DFT results

AsB3In3P5 [P3m1, No. 156], substitutional Cd on the In site (Cd_In) (site 2 of 3), 1 out of 9 by r²SCAN => lattice constant a 3.647 Å, lattice constant c 19.16 Å, mean distance from the doped site to its 4 nearest neighbours 2.457 Å, change in volume per atom -1.199 %
ordered Ba0.5Sr0.5Al [Cmcm, No. 63] by r²SCAN => lattice constant a 4.560 Å, lattice constant b 17.88 Å, lattice constant c 7.845 Å, density 2.896 g/cm³, mean distance to the nearest neighbour 3.070 Å, shortest distance between two atoms 2.618 Å
HfOZr [P2_1/c, No. 14], substitutional Nb on the Zr site (Nb_Zr), 1 out of 8 by r²SCAN => lattice constant a 5.534 Å, lattice constant b 5.146 Å, lattice constant c 6.490 Å, mean distance from the doped site to its 3 nearest neighbours 2.261 Å, change in volume per atom -1.079 %
AlAuC2V4 [P-6m2, No. 187] by r²SCAN => lattice constant a 2.916 Å, lattice constant c 13.16 Å, density 7.741 g/cm³, mean distance to the nearest neighbour 2.194 Å, shortest distance between two atoms 1.996 Å
D024 Pd3Ti, substitutional Re on the Ti site (Re_Ti) (site 2 of 2), 1 out of 12 by r²SCAN => lattice constant a 5.515 Å, lattice constant c 8.985 Å, mean distance from the doped site to its 12 nearest neighbours 2.772 Å, change in volume per atom 0.233 %
cesium sodium yttrium chloride [Fm-3m, No. 225] by GGA-PBEsol => lattice constant a 10.65 Å, density 3.246 g/cm³, mean distance to the nearest neighbour 2.847 Å, mean distance from Cs to its 12 nearest neighbours 3.766 Å; vs expt.: a = 10.732 Å (X-ray powder diffraction)
IrLaNi2 [R3m, No. 160], substitutional Mn on the Ir site (Mn_Ir), 1 out of 8 by r²SCAN => lattice constant a 4.224 Å, lattice constant c 14.61 Å, mean distance from the doped site to its 7 nearest neighbours 2.521 Å, change in volume per atom -0.214 %
BaBr2H [P2/m, No. 10], substitutional Sr on the Ba site (Sr_Ba) (10-fold site), 1 out of 8 by GGA-PBEsol => lattice constant a 5.334 Å, lattice constant b 5.382 Å, lattice constant c 7.604 Å, mean distance from the doped site to its 10 nearest neighbours 3.284 Å, change in volume per atom -1.368 %
indium bismuthide [P4/nmm, No. 129] by r²SCAN => lattice constant a 4.889 Å, lattice constant c 5.263 Å; vs expt.: a = 5.01, c = 4.782 Å (300 K, quoted from Kubiak and Janczak)
tetragonal barium peroxide by GGA-PBEsol => lattice constant a 3.774 Å; vs expt.: a = 3.802, c = 6.779 Å (diffraction)
Ge11Si5 [Cm], Sb substituting for Ge (site 2 of 11), 9.09% Sb by r²SCAN => lattice constant a 26.35 Å, lattice constant b 4.020 Å, lattice constant c 6.894 Å, mean distance from the doped site to its 4 nearest neighbours 2.638 Å, change in volume per atom 3.833 %
zinc-blende ZnS [F-43m], Nb substituting for Zn, 1 in 16 by r²SCAN => lattice constant a 5.413 Å, mean distance from the doped site to its 4 nearest neighbours 2.418 Å, change in volume per atom 1.577 %